Simulation summary

TiC₂O₆ (C222, orthorhombic) | SevenNet-l3i5 (machine-learned potential) | volume: 11 Å³/atom
Sn₇PbS₂Se₂Te₄ (P1, triclinic) | PBEsol | volume: 28 Å³/atom
BaEuO₂ (P4/mmm, tetragonal) | MACE-MPA-0 (machine-learned potential) | volume: 20 Å³/atom
α-cristobalite silica (P4₁2₁2, tetragonal) | PBEsol (remark: doubtful) | volume: 15 Å³/atom; vs experimental value: volume = 14.35 Å³/atom (diffraction)
orthorhombic nickel germanide (Pnma, orthorhombic) | PET-OMat-S (machine-learned potential) | volume: 14 Å³/atom; vs experimental value: volume = 13.40 Å³/atom (diffraction)
In₂Ga₄Se₃S₃ (Cm, monoclinic) | PBE+D3(BJ) | volume: 25 Å³/atom
Sc3In2N5 (Immm) | PBEsol | volume: 12 Å³/atom
Ta₂Nb₂CN₂ (F222, orthorhombic) | PBEsol | volume: 12 Å³/atom
zinc blende indium phosphide | LDA | volume: 25 Å³/atom; vs experimental value: volume = 25.03 Å³/atom (diffraction)
sodium thioarsenate (I4̄3m, cubic) | PET-MAD-S 1.6 (machine-learned potential) | volume: 22 Å³/atom
body-centered cubic potassium | AM05 | volume: 74 Å³/atom; vs experimental value: volume = 72.23 Å³/atom (78 K, diffraction)
Sb3GaSe2S2Te2 (Cm) | r²SCAN+D4 | volume: 28 Å³/atom
ε-Au₃In | PBEsol | volume: 18 Å³/atom; vs experimental value: volume = 17.98 Å³/atom (diffraction)
MnCo (Pm-3m) | PET-OMat-S (machine-learned potential) | volume: 12 Å³/atom
ThRu3B2 (P6/mmm) | PBEsol | volume: 13 Å³/atom; vs experimental value: volume = 13.54 Å³/atom (diffraction)
InAlN₂ (Pmn2₁, orthorhombic) | LDA | volume: 12 Å³/atom
NaMgAs (P4/nmm, tetragonal) | PBE | volume: 23 Å³/atom; vs experimental value: volume = 23.18 Å³/atom (diffraction)
AlGaN2 (Cm) | PET-OMAD-S (machine-learned potential) | volume: 11 Å³/atom
KBa₃ (P6₃/mmc, hexagonal) | PBEsol | volume: 62 Å³/atom
alpha-quartz germanium dioxide | PBE | volume: 14 Å³/atom; vs experimental value: volume = 13.53 Å³/atom (diffraction)
RuCo₂ (P3̄m1, trigonal) | SevenNet-l3i5 (machine-learned potential) | volume: 12 Å³/atom
AlBNP (P3m1) | PBE | volume: 12 Å³/atom
HfMoCN (P3m1, trigonal) | PBE | volume: 11 Å³/atom
InSc3Al2N6 (Cm) | PBE | volume: 13 Å³/atom
LiAg (P4/mmm, tetragonal) | PET-MAD-S 1.6 (machine-learned potential) | volume: 16 Å³/atom; vs experimental value: LiAg (Pm-3m): volume = 15.90 Å³/atom (diffraction)
zinc blende indium antimonide | r²SCAN | volume: 35 Å³/atom; vs experimental value: volume = 34.12 Å³/atom (diffraction)
Ni₃Sn (Pmmn, orthorhombic) | PET-OMat-S (machine-learned potential) | volume: 13 Å³/atom; vs experimental value: Ni3Sn (Fm-3m): volume = 13.37 Å³/atom (diffraction)
MoPt (Pmma) | EAM (force field) | volume: 16 Å³/atom
Pb₂TeS (P4/mmm, tetragonal) | LDA | volume: 29 Å³/atom
ZrTiSi₂ (Pmn2₁, orthorhombic) | PBEsol | volume: 16 Å³/atom
GaAl₅AsP₅ (Cm, monoclinic) | PET-OMat-S (machine-learned potential) | volume: 17 Å³/atom
PbSn₂SSe₂ (P3̄m1, trigonal) | PBEsol | volume: 26 Å³/atom